formula & symmetry & system & functional & remark & result & experiment \\
\hline
Al7PAs6 & R3m & - & DFT (r2SCAN) & - & formation energy -0.64 eV per atom & - \\
orthorhombic Nb2MoAs6 & C222, #21 & - & PET-OMAD-S (machine-learned potential) & doubtful: it relaxed to a cell whose proportions differ from the given one's by over 8% & average volume per atom 16.3 Å³ per atom & - \\
tetragonal Cu12Zn3Sn & P4/mmm, #123 & - & DFT (r2SCAN) & - & average volume per atom 12.5 Å³ per atom & - \\
monoclinic MnPd6Au2 & C2/m, #12 & - & PBEsol+SOC & - & magnetic moment per atom 0.55 μB per atom & - \\
tetragonal MoRu4Al3 & P4/mmm, #123 & - & PET-OMAD-S (machine-learned potential) & - & bulk modulus 227 GPa & - \\
VNi7 & P-6m2 & - & MACE-MPA-0 (machine-learned potential) & - & elastic stiffness coefficient c44 71.46 GPa; isotropic Poisson ratio (VRH) 0.320; polycrystalline longitudinal sound velocity 6.154 km s⁻¹; speed of sound (shear waves, polycrystal) 3.168 km s⁻¹; elastic Debye temperature θD 474.1 K & - \\
CdZn6Se7 & R3m & -0.75% biaxial strain in the (0001) plane & hybrid DFT (HSE06) & - & length of lattice vector a 4.039 Å; c-axis length 70.44 Å; density ρ 5.292 g/cm³; avg. NN distance rNN 2.474 Å; d_min(Se–first shell) 2.459 Å; d_max from Se to its first coordination shell 2.641 Å & - \\
cubic calcium hexafluorotitanate & Fm-3m, #225 & same cell size and shape as CaWF6 & LAK & - & computed Eg 5.36 eV & - \\
trigonal CdZn2SeTe2 & P3m1, #156 & - & DFT-PBEsol & - & average volume per atom 27.9 Å³ per atom & - \\
orthorhombic NiSiS & Pca2_1, #29 & same cell size and shape as PtSiS & DFT (r2SCAN) & - & conduction-band effective mass 0.24 m0 & - \\
HfTi4N5 & I4/mmm & - & DFT-PBEsol & - & density of states N(E) averaged over approximately EF ± 0.2 eV 0.407 states/eV per atom; G_Hill 188.1 GPa; E_VRH 463.6 GPa; elastic stiffness coefficient c11 530.8 GPa; elastic stiffness coefficient c12 221.5 GPa; elastic stiffness coefficient c13 126.7 GPa & Ti0.8Hf0.2N (alloy, Fm-3m): Young's modulus 447 GPa (film, Berkovich nanoindentation) \\
orthorhombic sodium thioarsenate & Pmn2_1, #31 & - & TASK & doubtful & directional harmonic mean hole mass ⟨1/mh*⟩⁻¹ 3.282 m0 & - \\
tetragonal potassium tellurate & I4/mmm, #139 & same cell size and shape as Rb2TeO4 & hybrid DFT (HSE06) & - & computed minimum vertical band gap 3.288 eV & - \\
tetragonal LaCuAuGa2 & I-4m2, #119 & - & DFT-PBEsol & without LO-TO splitting & highest-frequency Γ mode without LO–TO splitting 220 cm⁻¹ & - \\
hexagonal Hf3Zr3CoSb2 & P-62m, #189 & - & DFT-PBEsol & - & wavenumber of the lowest-lying optical phonon at the Brillouin zone centre (negative if imaginary) 88.93 cm⁻¹ & - \\
cubic BaSrAgSb & F-43m, #216 & - & DFT (LDA) & doubtful: the gap is so narrow that the bands may be inverted & directional harmonic mean hole mass ⟨1/mh*⟩⁻¹ 0.233 m0 & - \\
orthorhombic Co2NiIrAl4 & Pmm2, #25 & - & DFT (r2SCAN) & doubtful & bulk modulus 191 GPa & - \\
trigonal SnPt2SSe5 & P3m1, #156 & - & rev-vdW-DF2 & - & average volume per atom 22.0 Å³ per atom & - \\
tetragonal CdRhCo2C & P4/mmm, #123 & - & SevenNet-0 (machine-learned potential) & - & bulk modulus 185 GPa & - \\
triclinic Cu2AlBS4 & P1, #1 & - & hybrid DFT (HSE06) & - & average volume per atom 16.3 Å³ per atom & - \\
trigonal BaOsGeO6 & P312, #149 & - & hybrid DFT (HSE06) & - & length of lattice vector a 5.170 Å; c-axis length 5.619 Å; density ρ 6.335 g/cm³; avg. NN distance rNN 1.992 Å; d_min(Ba–first shell) 2.762 Å; d_max from Ba to its first coordination shell 2.762 Å & - \\
LiCu2TaSeS3 & C2 & - & DFT-PBEsol & - & ΔE vs. Cm order 1.210 meV per atom & - \\
monoclinic Sc5Ni & C2/m, #12 & - & DFT (r2SCAN) & - & length of lattice vector a 11.11 Å; cell parameter along the b axis 3.316 Å; c-axis length 7.663 Å; density ρ 3.595 g/cm³; avg. NN distance rNN 2.794 Å; β angle of the conventional unit cell 112.0 deg & - \\
AgGaO2 & P3m1 & - & B3LYP & - & computed minimum vertical band gap 3.172 eV & AgGaO2 (Pna21): band gap 2.2 eV (powder) \\
monoclinic V3Ni2 & C2/c, #15 & - & DFT (r2SCAN) & - & formation energy -0.04 eV per atom & - \\
orthorhombic IrSiP & Pmn2_1, #31 & - & mBEEF & - & average volume per atom 14.8 Å³ per atom & - \\
tetragonal ordered Ba0.5Sr0.5O & P4/mmm, #123 & - & DFT-PBEsol & - & G_Hill 45.76 GPa; E_VRH 116.2 GPa; elastic stiffness coefficient c11 143.0 GPa; elastic stiffness coefficient c12 59.73 GPa; elastic stiffness coefficient c13 49.27 GPa & - \\
orthorhombic Sr9Cd4Bi9 & Pbam, #55 & -1% isotropic strain within the (010) plane & DFT-PBEsol & - & density of states N(E) averaged over approximately EF ± 0.4 eV 0.266 states/eV per atom; strain energy 1.261 meV per atom; mean in-plane normal stress in the tension-positive convention -0.642 GPa & - \\
rhombohedral VTiNbS6 & R3, #146 & same cell size and shape as VHfNbS6 & TASK & - & density of states N(E) averaged over approximately EF ± 0.2 eV 0.359 states/eV per atom; near-EF spin polarization 99.93 %; maximum local spin moment 1.805 μB & - \\
orthorhombic La3RuAl & Fmmm, #69 & - & DFT (r2SCAN) & - & density of states N(E) averaged over approximately EF ± 0.2 eV 0.669 states/eV per atom & - \\
rhombohedral Ba8InN4 & R-3m, #166 & - & PET-OMat-S (machine-learned potential) & - & wavenumber of the lowest-lying optical phonon at the Brillouin zone centre (negative if imaginary) 32.11 cm⁻¹ & - \\
tetragonal BaBiSe2F & P4/nmm, #129 & - & WC & doubtful & directional harmonic mean hole mass ⟨1/mh*⟩⁻¹ 0.311 m0 & - \\